Calculations on rhombohedral Sr3VPO8 (No. 160) (at 5 GPa) with HSE06 hybrid DFT yield a calculated energy band gap of 5.74 eV.

Calculations on cubic Sc6Ga2N (No. 225) (+0.5% isotropic strain within the (001) plane) with HSE06 hybrid DFT yield a calculated energy band gap of 0.00 eV.

With DFT (PBEsol), we obtain for high-temperature hexagonal barium monoaluminate (-1.5% strain applied along the [0001] axis) a calculated energy band gap of 3.87 eV. Measurements on BaAl2O4 (P63) find an optical gap of 6.5 eV (roughly, at 10 K, by ultraviolet excitation spectroscopy, on a powder).

With DFT (PBEsol), we obtain for orthorhombic LaYNiCu (No. 38) a calculated energy band gap of 0.00 eV.

With HSE06 hybrid DFT, we obtain for CdY2ScN (P4/mmm) a calculated energy band gap of 0.00 eV.

Calculations on rock-salt CaO (Fm-3m) (-1.5% uniaxial strain along [110]) with HSE06 hybrid DFT yield a calculated energy band gap of 5.20 eV. Measurements on unstrained CaO (Fm-3m) find a band gap of 6.9 eV (direct, from optical data).

With PBE0, we obtain for 3R-molybdenum(IV) sulfide (No. 160) (-1% strain applied along the [1-100] axis) a calculated energy band gap of 2.30 eV.

With HSE06 hybrid DFT, we obtain for Ba2Rh2Al (R-3m) a calculated energy band gap of 0.00 eV.

Calculations on Ti3SO5 (P31m) with SCAN+rVV10 yield a calculated energy band gap of 2.40 eV.

With optB88-vdW, we obtain for rhombohedral NaLaScNbO6 (No. 146) a calculated energy band gap of 3.71 eV.

Calculations on cubic beryllium peroxide (BeO2) (No. 205) (-1% isotropic strain within the (001) plane) with r2SCAN+D3(BJ)-ATM yield a calculated energy band gap of 4.90 eV.

Calculations on half-Heusler TiPtGe (No. 216) (-1.5% isotropic strain within the (110) plane) with N12-SX yield a calculated energy band gap of 1.66 eV.

With HSE03, we obtain for Sc2S (P4/nmm) a calculated energy band gap of 0.00 eV.

Calculations on monoclinic Fr4K2IBr5 (No. 8) with r2SCAN+D3(BJ) yield a calculated energy band gap of 4.15 eV.

With DFT-LDA, we obtain for orthorhombic Hg3S2Se (No. 71) a calculated energy band gap of 0.00 eV.

Calculations on trigonal Hf2PtS6 (No. 164) ([11-20] axis strained by +2%, remaining dimensions unchanged) with r2SCAN50+SOC yield a calculated energy band gap of 3.93 eV.